Computed values

Crystal; Symmetry; System; experiment; Method; Remark; Result
In4AlP3As2; Cm, #8; (010) slab, 4.2 Å slab; -; PBEsol; -; electron affinity 3.71 eV
Sn3Ge2SiN8; C2/m, #12; -; -; HSE06@PBE; -; "calculated largest eigenvalue gap in the neighborhood of the Fermi level 2.214 eV; calculated gap between the highest occupied and lowest unoccupied levels 2.214 eV"
NbMn; -; (010)-oriented film, slab thickness ca. 11 Å, Miller indices {110} referred to the underlying cubic lattice; -; PBEsol; -; "DOS near E_F (about ±0.2 eV) 1.096 states/eV per atom; spin polarization near E_F 14.87 %; maximum site-projected spin moment 1.553 μB"
TiTaAlC; P-3m1, #164; (11-20) slab, 6.2 Å slab; -; r2SCAN; -; electron work function 3.56 eV
Cd2SSe; R-3m, #166; (11-20) slab, 6.0 Å slab; -; PBE; -; "⟨d_NN⟩ 2.736 Å; extent of the slab's atomic coordinates along the surface normal 4.041 Å; shortest interatomic distance d_min 2.691 Å"
ZrSiO4; Pmc2_1, #26; -; ZrSiO4 (I41/amd): volume = 10.91 Å³/atom (diffraction); rev-vdW-DF2; -; volume 17.5 Å³/atom
B2 LaHg; -; scandium replacing lanthanum, 1 out of 16; -; PET-OMAD-S (machine-learned potential); -; substitution energy 0.50 eV
PbSnO2; P4/nmm, #129; freestanding sheet, N = 5 layers; -; r2SCAN+D3(BJ); doubtful; electron affinity 2.49 eV
Be5Sc; P6/mmm; neutral Be vacancy (6-fold site), 36-atom cell, Sc-rich; -; r2SCAN; -; formation energy 1.37 eV
CuI; P3m1; sheet, 2 layers; bulk CuI (γ, zincblende, F-43m): band gap = 3.12 eV (0 K, direct); HSE06; -; calculated E_g 3.17 eV
InGaAl4P6; P3m1, #156; -; -; PBEsol; -; "density 3.126 g/cm3; ⟨d_NN⟩ 2.374 Å; a-axis lattice constant 3.911 Å; c-axis lattice parameter 19.18 Å; mean interatomic distance between gallium and its 4 nearest neighbouring atoms 2.379 Å; mean interatomic distance between indium and its 4 nearest neighbouring atoms 2.488 Å"
TiNbCN; P3m1, #156; (11-20) slab, 4.4 Å slab; -; PBEsol; -; electron work function 3.81 eV
Si5CGe4; R3m; Bi substituting for Si (site 2 of 5), 1 in 15; -; PBEsol; -; DOS near E_F (about ±0.4 eV) 0.137 states/eV per atom
PbCdTe2; P1, #1; neutral cadmium-on-tellurium antisite defect (site 1 of 6), 24-atom cell, μ_i = μ_i(pure element); -; PBE; doubtful: it includes the strain energy of another functional's geometry; formation energy 1.56 eV
MgZnO2; R-3m, #166; (11-20) slab, 6.0 Å slab; -; PBEsol; -; "⟨d_NN⟩ 2.000 Å; extent of the slab's atomic coordinates along the surface normal 4.438 Å; shortest interatomic distance d_min 1.985 Å"
hexagonal Ti5Si3; -; germanium replacing silicon, 16.7% Ge doping; -; PBEsol; -; DOS near E_F (about ±0.4 eV) 0.693 states/eV per atom
MoP; P-6m2; (11-20) surface, 11.3 Å film; -; PBE; -; DOS near E_F (about ±0.2 eV) 0.747 states/eV per atom
LaVN2F2; Imma, #74; (110) slab, 5.3 Å slab; -; PBEsol; -; electron affinity 3.76 eV
GeSiO4; Cmmm, #65; (100) slab, 12.3 Å slab; -; TPSS; doubtful: it includes the strain energy of another functional's geometry; surface energy per unit area 1.14 J/m²
Zr3NbMo2N6; Cm, #8; -; -; r2SCAN; -; ΔE_f -1.23 eV atom⁻¹
zincblende ZnS; F-43m, #216; -; formation enthalpy = -1.05 eV/atom (zinc blende, 298 K); LAK; doubtful: it includes the strain energy of another functional's geometry; ΔE_f -1.11 eV atom⁻¹
Si5C3Ge2; C2; (100) surface, 11.4 Å film; -; PBEsol; doubtful: the cells may differ in a second way, such as a distortion that only some of them made, so their differences needn't come from the stated change; ionisation energy 4.58 eV
HfTi3N4; C2/m; neutral O interstitial, 32-atom cell, from the pure elements; -; r2SCAN; doubtful: it includes the strain energy of another functional's geometry; formation energy 1.35 eV
graphite (C); P6_3/mmc, #194; freestanding sheet, N = 5 layers; -; LDA; doubtful: differences from other cells or methods may come from unequal k-meshes, smearings or other settings; cleaving energy 0.22 J/m²